{"formula": "ordered AlP0.4As0.6(11-20) surface", "sg": "R3m", "case": "slab thickness = 8.0 Å", "xc": "HSE06", "theoretical smallest direct gap [eV]": 2.185}
{"formula": "Ca2Ge", "sg": "Pnma", "case": "(010) surface, 4.8 Å film", "xc": "LDA", "electron affinity [eV]": 0.82}
{"formula": "Ge4S3Se5", "sg": "C2", "case": "(100) surface, 10.2 Å film", "xc": "PBE", "mean distance to the nearest neighbour [Å]": 2.315, "distance between the film's outermost nuclei [Å]": 10.30, "shortest distance between two atoms [Å]": 2.229}
{"formula": "HfSnS2Se2", "sg": "C2", "xc": "PBE", "volume [Å³/atom]": 33.1}
{"formula": "MnFeCoPd3Ni6", "sg": "Pm", "xc": "PET-OMat-S (machine-learned potential)", "energy of formation [eV/atom]": -0.05}
{"formula": "AgAl", "sg": "I41/amd", "case": "(001) surface, 8.4 Å film", "xc": "EAM (force field)", "surface energy [J/m2]": 0.99}
{"formula": "wurtzite InP", "sg": "P63mc", "measured": "InP (P63mc): band gap = 1.42 eV (nanostructure, 300 K, photoluminescence)", "xc": "PBE+D3(BJ)", "theoretical widest gap near the Fermi level [eV]": 0.694, "theoretical gap between filled and empty levels [eV]": 0.694}
{"formula": "ordered In0.5Ga0.5S", "sg": "P-3m1", "case": "Zn_Ga, 25% Zn doping, +0.75% biaxial strain in the (0001) plane", "xc": "PBE+D3(BJ)", "lattice constant a [Å]": 3.751, "lattice constant c [Å]": 15.56, "mean distance from the doped site to its 4 nearest neighbours [Å]": 2.349, "change in volume per atom [%]": -1.536}
{"formula": "SeS", "sg": "P2", "xc": "HSE06@PBE", "remark": "doubtful", "theoretical widest gap near the Fermi level [eV]": 1.666, "theoretical gap between filled and empty levels [eV]": 1.666}
{"formula": "In2Ga2PAs2Sb", "sg": "Pm", "xc": "HSE06", "remark": "doubtful: the step to a band edge, which was taken from another method's bands, may not hold here", "theoretical band gap [eV]": 0.00}
{"formula": "ordered InP0.5As0.25Sb0.25", "sg": "Pmm2", "xc": "r2SCAN+D3(BJ)-ATM", "volume [Å³/atom]": 28.3}
{"formula": "Ti3CN2", "sg": "C2/m", "xc": "PBEsol", "theoretical band gap [eV]": 0.00}
{"formula": "ordered Ta0.5Nb0.5As0.5P0.5(100) surface", "sg": "Imm2", "case": "slab thickness = 6.7 Å", "xc": "PBEsol", "density of states within about 0.2 eV of the Fermi level [states/eV per atom]": 0.526}
{"formula": "HfGeO4", "sg": "Cmmm", "xc": "PBEsol", "mean electronic relative permittivity": 4.648, "long-wavelength refractive index (mean over directions)": 2.156}
{"formula": "Ge5Si", "sg": "P3m1", "case": "B_Si, 1 of 4 replaced", "xc": "PBE", "substitution energy [eV]": 1.03}
{"formula": "ZrSiO4", "sg": "I41/amd", "case": "(110) surface, 4.7 Å film", "xc": "SevenNet-0 (machine-learned potential)", "surface energy [J/m2]": 1.12}